Computed values

compound; symmetry; case; functional; remark; result; experiment
Ba4Pb2HfO8; I4/mmm; -; PBEsol; doubtful: the cell and its end members may not have kept one structure; Ba6HfO8–Pb6HfO8 mixing energy (Fm-3m endmembers as reference) -22.11 meV/atom; -
zirconium oxide Zr3O2; R-3c, No. 167; -; WC; doubtful: it includes the strain energy of another functional's geometry; E_form -2.24 eV atom⁻¹; -
tricopper antimonide; R-3m, No. 166; -; r2SCAN; -; calculated energy band gap 0.00 eV; -
(11-20) LaCoPoO6 surface; P312, No. 149; 10.4 Å thin film; HISS; -; E_vac − E_CBM 5.32 eV; -
yttrium platinum silicide Y2PtSi; Amm2, No. 38; (010) facet, 9.9 Å thin film; LDA; -; D(E) averaged from about 0.2 eV below to about 0.2 eV above EF 0.872 states/eV per atom; -
Ru-In compound RuIn2; P4/mmm, No. 123; -; PBEsol+DMFT; -; "largest lasting magnetic moment of any d shell in the paramagnetic regime 0.089 μ_B; largest instantaneous d-shell magnetic moment 1.455 μ_B; quasiparticle mass enhancement 1.137"; -
CaMg11Pd; P-1; neutral He interstitial, 26-atom cell; AM05; -; D(E) averaged from about 0.4 eV below to about 0.4 eV above EF 0.469 states/eV per atom; -
Ru-Ir-Co compound RuIr2Co; I-4m2, No. 119; -; r2SCAN; -; "lattice constant a 3.724 Å; c-axis lattice parameter 7.542 Å"; -
Au2Cu2Sn; P4/mbm; Al substituting for Sn, 1 in 6; SOGGA; doubtful: it includes the strain energy of another functional's geometry; ΔE_sub -0.16 eV; -
indium gallium aluminum nitride InGa3Al2N6; P3m1, No. 156; neutral Ar interstitial (Ar(i)), 36-atom cell, μi = μi(pure element); r2SCAN; -; formation energy E_f 7.24 eV; -
(11-20) ordered Ga0.5Al0.5P0.5As0.5 surface; P3m1, No. 156; 5.9 Å thin film; PBEsol+D3; doubtful: it includes the strain energy of another functional's geometry; γ_surf 0.96 J/m2; -
hexagonal vanadium disilicide; -; -; r2SCAN; -; cell volume per atom 12.5 Å³ per atom; volume = 12.82 Å³/atom (diffraction)